Calculated properties

DFT-r2SCAN run on monoclinic Fe2Ba2O5 (space group P2_1, #4) finished: calculated density = 5.35 g/cc, cohesive energy = 5.40 eV per atom
r²SCAN+U run on trigonal MnSiF6 (space group P-31c, #163) (remark: the magnetic order is undecided) finished: maximum local moment m_max = 4.31 Bohr magnetons, μ_0M_s = 0.00 T, min(E_non-FM) − EFM = 0.0 meV per magnetic atom
AFQMC on cohesion (against r²SCAN) run on trigonal PbMgTe2O6 (space group P-3m1, #164) finished: cohesive energy correction ΔE_coh from AFQMC = 0.00 eV per atom
r²SCAN+rVV10 run on orthorhombic MoZn3N4 (space group Pmn2_1, #31) finished: enthalpy of formation = -0.39 eV per atom
DFT-r2SCAN run on tetragonal Co3B (space group I-4, #82) finished: magnetic moment per atom = 1.13 μB/atom; vs expt.: Co3B (Pnma): saturation moment per atom = 0.84 μB (printed per 3d atom)
HSE06 with spin-orbit coupling run on AgInTe2 (space group I-42d) finished: CBM spin splitting (HSE06) = 0.000 meV, Rashba parameter at the conduction band minimum (HSE06) = 0.02 eV Å, valley splitting at the valence band maximum (HSE06) = 0.000 meV, difference between the minimum direct gap and the fundamental gap (HSE06+SOC) = 0.00 eV
DFT-r2SCAN run on tetragonal Co2EuAs2 (space group I4/mmm, #139) finished: enthalpy of formation = -0.66 eV per atom
DFT-PBE run on rhombohedral Fe4CrTaGe2 (space group R-3m, #166) finished: calculated density = 10.16 g/cc, energy relative to competing phases = 51 meV atom⁻¹, cohesive energy = 5.04 eV per atom, DOS at EF = 0.64 per eV per atom
DFT-r2SCAN run on orthorhombic SnMgCs2 (space group Cmcm, #63) finished: magnetic moment per atom = 0.00 μB/atom
the RPA on the volume (on PBEsol's orbitals) run on TlCl (space group P63/mmc) finished: equilibrium volume V0 within the random phase approximation (RPA) = 32.67 Å³ per atom; vs expt.: TlCl (Pm-3m): volume = 29.68 Å³/atom (diffraction)
DFT-r2SCAN run on cubic ZnBa3S4 (space group I-43m, #217) finished: calculated density = 4.71 g/cc, energy relative to competing phases = 167 meV atom⁻¹, cohesive energy = 4.34 eV per atom
DFT-r2SCAN run on SrMgSe2 (space group R-3m) finished: magnetic moment per atom = 0.00 μB/atom